First-principles data

With PBE0, we obtain for Ca4N2HCl [R-3m] a calculated bandgap energy of 4.00 eV.
With GW (G₀W₀@PBEsol), we obtain for RbK4CuO2S [P4/mmm] a calculated bandgap energy of 2.62 eV.
When unstrained AgAlO2 (Pna21) is measured, the band gap is 2.83 eV. Calculations on orthorhombic AgAlO2 ([001]–[010] shear strain: +3.6%) with DFT (LDA) yield a calculated bandgap energy of 0.85 eV.
With TASK, we obtain for Na2PtO2 [P-3m1] a calculated bandgap energy of 0.00 eV.
Calculations on Cd4Zn2SSe5 [P3m1] with PBE0+SOC yield a calculated bandgap energy of 2.16 eV.
Calculations on Ca2AgCuS4 [C2/m] with PBEsol+DMFT yield a calculated bandgap energy of 0.00 eV.
Calculations on HfNbZn6 [P4/mmm] with GAM yield a calculated bandgap energy of 0.00 eV.
With DFT-HSE06, we obtain for Zr2Ti3WC6 [P4/mmm] a calculated bandgap energy of 0.00 eV.
With HISS, we obtain for Cd5SSe3Te [I4mm] a calculated bandgap energy of 0.00 eV.
With DFT-HSE06, we obtain for RaNiBr6 [R-3m] (on the lattice of RaPdBr6) (remark: doubtful) a calculated bandgap energy of 0.81 eV.
With DFT (LDA), we obtain for KNa2CuO2 [I4/mmm] a calculated bandgap energy of 1.58 eV.
Calculations on Au4GaAl3 [P4/mmm] (at the lattice parameters of Rh4GaAl3) with DFT-HSE06 yield a calculated bandgap energy of 0.00 eV.
Calculations on perovskite-type Sc3BIn with DFT-PBEsol yield a calculated bandgap energy of 0.00 eV.
Calculations on Au2Zn [Cmc21] with HISS yield a calculated bandgap energy of 0.00 eV.
With DFT-HSE06, we obtain for MgCuLa [P-62m] a calculated bandgap energy of 0.00 eV.
Calculations on Cu2HgPbSe4 [I-42m] with r²SCAN+SOC yield a calculated bandgap energy of 0.00 eV.
With DFT-HSE06, we obtain for Cd3ZnSe4 [Amm2] (+2.4% shear strain between [010] and [100]) a calculated bandgap energy of 1.54 eV.
With DFT-PBEsol, we obtain for CuSn2 [I4/mcm] (on the lattice of AgSn2) a calculated bandgap energy of 0.00 eV.
Calculations on InGa3P2As2 [P3m1] with DFT-HSE06 yield a calculated bandgap energy of 1.32 eV.
Calculations on Ga4Se3S5 [P1] with DFT-r2SCAN yield a calculated bandgap energy of 1.26 eV.
Experimentally, unstrained CdSe (sphalerite, F-43m) has a band gap of 1.7 eV (300 K, direct). With GLLB-SC, we obtain for zinc-blende CdSe (biaxially strained by -1.2% in the (110) plane) a calculated bandgap energy of 1.35 eV.
Calculations on La2Ga3C [Imm2] with DFT-PBEsol yield a calculated bandgap energy of 0.00 eV.
Calculations on B2NP [I-42d] (biaxially strained by -2.4% in the (001) plane) with B3PW91 yield a calculated bandgap energy of 3.52 eV.
With DFT-HSE06, we obtain for ScZrRuPt [F-43m] (+2% biaxial strain in (001), no Poisson relaxation) a calculated bandgap energy of 0.00 eV.